Crystal; Space group; Case; experimental value; Method; V/N [A^3/atom]
rock-salt ScSb; -; -; volume 25.14 Å³/atom (diffraction); HISS; 25
Fe13Ga3 intermetallic; Amm2, #38; -; -; PET-OMat-S (machine-learned potential); 12
potassium ytterbium bromide KYbBr3; Pm-3m, #221; -; -; HSE06 hybrid DFT; 36
titanium niobium telluride Ti2NbTe4; C2/m, #12; -; -; SevenNet-l3i5 (machine-learned potential); 25
Ta7V intermetallic; R-3m, #166; -; -; r2SCAN meta-GGA; 18
Mg2Ti2Ir2InAl; P-4m2, #115; -1% biaxial strain parallel to (001); -; DFT (PBEsol); 15
In3Ga2PSb4; Imm2, #44; -; -; DFT (PBEsol); 30
indium silver cobalt antimonide In3Ag2Co2Sb3; P3m1, #156; at 8 gigapascals; -; HSE12s; 20